DFT results

Q: What does vdW-DF2 give for monoclinic Ag3O4V?
A: The a-axis lattice constant is 11.036 Å, the b-axis lattice constant is 5.083 Å, the lattice parameter c is 10.545 Å and the unit-cell angle β is 117.62 °.
As measured, it has a = 10.176, b = 4.978, c = 10.214 Å (single crystal, 100 K, single-crystal X-ray diffraction, on the paper's own axes).

Q: What does BLYP give for Na2ZnSn2S6 [Fdd2]?
A: The formation enthalpy is -0.8 eV atom⁻¹.

Q: What does r2SCAN+D4 give for filled skutterudite Fe4P12Pr?
A: The orientation-averaged shear modulus G is 132 GPa, the isotropic Young's modulus is 315 GPa, the polycrystalline Poisson's ratio ν is 0.190, the C11 is 356 GPa, the C12 is 75.6 GPa and the C13 is 75.6 GPa.

Q: What does optB86b-vdW give for rock-salt CrN [Fm-3m]?
A: The orientation-averaged shear modulus G is 155 GPa, the isotropic Young's modulus is 389 GPa and the polycrystalline Poisson's ratio ν is 0.253.
When it is measured, the Young's modulus is 400 GPa (298 K). When CrN (Fm-3m) is measured, the Poisson's ratio is 0.22 (film).

Q: What does PET-OMat, harmonic, on a structure that the potential relaxed and DFT didn't give for rock-salt KBr [Fm-3m] (remark: without LO-TO splitting)?
A: The top zone-centre optical mode is 100 cm^-1.
As measured, KBr (Fm-3m) has a highest zone-centre phonon of 115 cm⁻¹ (film, far-infrared transmission).

Task: estimate the optB86b-vdW result for cubic CoSe2.
Answer: formation enthalpy -0.3 eV atom⁻¹
In experiments on it, the formation enthalpy is -92.5 kJ/mol (298.15 K, from cell measurements at 343 to 431 K, electrochemical cell).

Q: What does r2SCAN0 give for orthorhombic AlO3Sm [No. 62] (remark: 4f levels left out)?
A: The calculated minimum vertical gap between the valence and conduction bands is 7.33 eV.

Task: estimate the HSEsol result for rutile F2Zn [No. 136].
Answer: compression modulus 120 GPa
Experimentally, it has a bulk modulus of 105 GPa.